{"compound": "InCsH4", "space_group": "No. 160", "method": "r²SCAN, static, by perturbation theory", "static powder d_eff [pm/V]": 0.71, "maximum static SHG coefficient for parallel polarizations [pm/V]": 1.08}
{"compound": "GeC4", "space_group": "No. 88", "method": "DFT-r2SCAN", "average volume per atom [A^3/atom]": 7.8}
{"compound": "BiMgK", "space_group": "No. 129", "measured": "band gap 0.02 eV (single crystal, 5.2 K, scanning tunnelling spectroscopy)", "method": "r²SCAN+rVV10", "calculated energy gap [eV]": 0.98}
{"compound": "AlInHgS4", "space_group": "No. 82", "method": "r²SCAN, averaged at 300 K", "direction-averaged hole mass [m₀]": 1.77}
{"compound": "Y2PI2", "space_group": "No. 164", "method": "rev-vdW-DF2", "total magnetic moment per atom [μB/atom]": 0.00}
{"compound": "RhMoTi2", "space_group": "No. 225", "method": "DFT-r2SCAN", "average volume per atom [A^3/atom]": 15.0}
{"compound": "In2ZnCl4", "space_group": "No. 62", "method": "r²SCAN+rVV10", "average volume per atom [A^3/atom]": 28.3}
{"compound": "Na2Sb4O7", "space_group": "No. 15", "method": "DFT-r2SCAN", "ε_elec from r2SCAN": 3.73}
{"compound": "MoSb2O6", "space_group": "No. 7", "method": "r²SCAN+rVV10", "static k value": 50.2}
{"compound": "Au3Cs3Se4", "space_group": "No. 12", "method": "DFT-HSE06", "calculated energy gap [eV]": 1.49}
{"compound": "SrGaN", "space_group": "P4/nmm", "method": "DFT-PBEsol", "relative temperature coefficient of the electron-phonon resistivity, d(ln ρ)/dT, at 300 K [% per K]": 0.37}
{"compound": "CsAu", "space_group": "P63/mmc", "measured": "CsAu (Pm-3m): volume 38.60 Å³/atom (293 K, diffraction)", "method": "DFT-r2SCAN", "average volume per atom [A^3/atom]": 40.4}